Q: What does GGA-PBEsol give for tetragonal HfMn3P2 in I4mm?
A: The cell volume per atom is 13.0 A^3/atom.

Task: estimate the PET-MAD-S 1.6 (machine-learned potential) result for hexagonal B4MoV in P6/mmm.
Answer: c44 171.8 GPa, Voigt-Reuss-Hill Poisson ratio ν_VRH 0.184, longitudinal wave velocity of the polycrystalline aggregate 8.400 km s⁻¹, polycrystalline transverse sound velocity 5.226 km s⁻¹ and θ_D^el 850.3 K

Task: estimate the BEEF-vdW result for monoclinic Ag2SSiSrTe3 in Cm.
Answer: theoretical minimum vertical band gap 1.120 eV

Q: What does PET-OMAD-S (machine-learned potential) give for orthorhombic B2C2Mg in Pnnm?
A: The cell volume per atom is 9.2 A^3/atom.

Q: What does r²SCAN give for orthorhombic CMo2N2Zr in Imm2?
A: The D(E) averaged from about 0.2 eV below to about 0.2 eV above E_F is 0.399 states/eV per atom, the direction-averaged Drude plasma frequency is 4.966 eV and the ρ × λ (directional average) is 11.03 10⁻¹⁶ Ω m².

Q: What does GGA-PBEsol give for tetragonal AsCa4OSb in I4mm (biaxially strained by +0.8% in the (100) plane)?
A: The lowest q = 0 optical phonon frequency ν_opt (minus sign if imaginary) is 86.26 cm-1.

Q: What does r²SCAN give for hexagonal Co2GeNiSi in P-6m2 (under 12 GPa)?
A: The phonon-limited basal-plane resistivity at 300 K is 12.43 uOhm cm, the phonon-limited resistivity along the c axis at 300 K is 21.69 uOhm cm, the λ_e-ph is 0.237 and the conduction-electron mean free path at 300 K is 7.743 nm.

Q: What does vdW-DF3-opt2 give for tetragonal ordered Sn0.375Ge0.625 in I-42m?
A: The D(E) averaged from about 0.4 eV below to about 0.4 eV above E_F is 0.466 states/eV per atom.

Q: What does r2SCAN-L give for MgNbCu4 in F-43m (on the lattice of MgZrCu4)?
A: The theoretical band-gap energy is 0.00 eV.

Task: estimate the r²SCAN result for tetragonal Ag5CaSi in P4/mmm.
Answer: ΔE_f 0.05 eV atom⁻¹

Task: estimate the HSE06 result for kesterite Cu2ZnSnSe4 in I-4 (+0.5% biaxial strain in the (100) plane).
Answer: theoretical band-gap energy 0.90 eV
In the lab, unstrained Cu2ZnSnSe4 (tetragonal (kesterite or stannite), I-4) shows a band gap of 0.95 eV (300 K, spectroscopic ellipsometry).

Q: What does GGA-PBEsol give for Na2SrSiO4 in I-42m?
A: The hole effective mass (harmonic mean over directions) is 3.606 m_e, the G_H is 23.84 GPa, the E_VRH is 64.66 GPa, the c11 is 158.5 GPa, the c12 is 6.16 GPa and the c13 is 56.53 GPa.

Task: estimate the PET-OMAD-S (machine-learned potential) result for rhombohedral ordered Cd0.2Zn0.8S0.8Se0.2 in R3m.
Answer: bulk modulus 68 GPa

Q: What does LDA give for rhombohedral BiMgO3 in R-3 (biaxially strained by +2% in the (10-10) plane)?
A: The cell volume per atom is 13.8 A^3/atom.

Task: estimate the LDA result for W2IrNi in P4/mmm.
Answer: ΔE_f -0.10 eV atom⁻¹

Task: estimate the GGA-PBEsol result for Co2ZnSn in Fm-3m.
Answer: theoretical band-gap energy 0.00 eV

Q: What does vdW-DF2 give for BaSnTeO6 in P-6c2?
A: The hole effective mass (harmonic mean over directions) is 2.225 m_e, the G_H is 34.06 GPa, the E_VRH is 89.21 GPa, the c11 is 163.3 GPa and the c12 is 85.95 GPa.

Task: estimate the GGA-PBEsol result for monoclinic O8PbSnSr4 in C2/m.
Answer: lowest q = 0 optical phonon frequency ν_opt (minus sign if imaginary) -65.58 cm-1, mean electronic dielectric constant ε_∞ 4.356 and static refractive index n(0) averaged over directions 2.087

Q: What does GGA-PBEsol give for monoclinic C2Ta3V in Pm (in the unit cell of Ta3NbC2)?
A: The ρ(300 K) is 26.3 uOhm cm.

Task: estimate the r²SCAN result for monoclinic As4Li6LuY in C2/m.
Answer: ΔE_f -1.14 eV atom⁻¹

Task: estimate the r²SCAN result for orthorhombic BrF3Sn2 in Cmcm (in the unit cell of Sn2F3I).
Answer: lowest q = 0 optical phonon frequency ν_opt (minus sign if imaginary) -62.89 cm-1, mean electronic dielectric constant ε_∞ 3.723 and static refractive index n(0) averaged over directions 1.929

Q: What does HSE06 give for monoclinic AgAlMgTe3 in Cm?
A: The theoretical minimum vertical band gap is 1.651 eV.

Q: What does r²SCAN give for Li2ZnSiTe4 in I-42m?
A: The hole effective mass (harmonic mean over directions) is 0.856 m_e.

Task: estimate the PET-OMAD-S (machine-learned potential) result for Rb2AuH5 in I4mm.
Answer: ΔE_f -0.19 eV atom⁻¹